{"compound": "RbSbS₂", "space_group": "Cc, monoclinic", "method": "r²SCAN+rVV10", "volume [Å³/atom]": 32.4, "expt.": "RbSbS2 (P1): volume 29.52 Å³/atom (diffraction)"}
{"compound": "ScS", "space_group": "P6₃/mmc, hexagonal", "method": "r2SCAN", "volume [Å³/atom]": 17.8, "expt.": "ScS (Fm-3m): volume 17.23 Å³/atom (diffraction)"}
{"compound": "AgAs₆", "space_group": "R3̄, rhombohedral", "method": "r2SCAN", "density [g/cm³]": 5.94, "energy above competing phases [meV/atom]": 122, "cohesive energy [eV/atom]": 2.75, "states at Fermi level [per eV per atom]": 0.54}
{"compound": "BiSnSb₂", "space_group": "R3̄m, rhombohedral", "method": "r²SCAN+rVV10", "magnetic moment [μB/atom]": 0.00}
{"compound": "thortveitite (Sc₂Si₂O₇)", "system": "temperature: 300", "method": "HSE06", "lattice thermal conductivity along c at 300 K by the Boltzmann equation in HSE06 [W/(m K)]": 11.13, "expt.": "thermal conductivity 9.3 W/(m K) (polycrystal, 295 K, steady-state thermoreflectance)"}
{"compound": "Al₄RuMo₂B₂", "space_group": "I4̄m2, tetragonal", "method": "r2SCAN", "density [g/cm³]": 6.34, "energy above competing phases [meV/atom]": 11, "cohesive energy [eV/atom]": 5.49, "states at Fermi level [per eV per atom]": 0.17}
{"compound": "NbTaLi₂O₆(011̄2) slab", "space_group": "R3, rhombohedral", "method": "r2SCAN", "surface energy [J/m2]": 0.97}
{"compound": "NaCa2ScO4", "space_group": "Cmmm", "method": "r2SCAN", "computed band gap [eV]": 4.27}
{"compound": "Ru₃Ti₄", "space_group": "I4/mmm, tetragonal", "method": "r2SCAN", "root-mean-square Fermi velocity [10⁵ m/s]": 4.27, "plasma frequency along a [eV]": 4.40, "plasma frequency along b [eV]": 4.40, "plasma frequency along c [eV]": 2.78}
{"compound": "Li5SrMgBi3", "space_group": "R3m", "method": "HSE06+D3", "magnetic moment [μB/atom]": 0.00}
{"compound": "Sc₄N₃", "space_group": "C2/m, monoclinic", "method": "r2SCAN", "energy above competing phases [meV/atom]": 11}
{"compound": "Sn₂LiKTe₃", "space_group": "P6₃/mmc, hexagonal", "method": "r²SCANh", "formation energy [eV/atom]": -0.67}
{"compound": "Sc₅SbTe₅(010) slab", "space_group": "C2/m, monoclinic", "method": "r²SCAN+rVV10", "work function [eV]": 3.79}
{"compound": "Fe₃Mn₂Zr", "space_group": "R3m, rhombohedral", "method": "r2SCAN", "density [g/cm³]": 7.27, "energy above competing phases [meV/atom]": 70, "cohesive energy [eV/atom]": 4.40, "states at Fermi level [per eV per atom]": 0.54}
{"compound": "Mg₃K₆As₄S₁₃", "space_group": "R3c, rhombohedral", "system": "temperature: 300", "method": "r2SCAN", "lattice thermal conductivity along c at 300 K by the Boltzmann equation in r2SCAN [W/(m K)]": 0.49}
{"compound": "GeAs₂Se₃", "space_group": "P4₁2₁2, tetragonal", "method": "r²SCAN+rVV10", "volume [Å³/atom]": 28.1}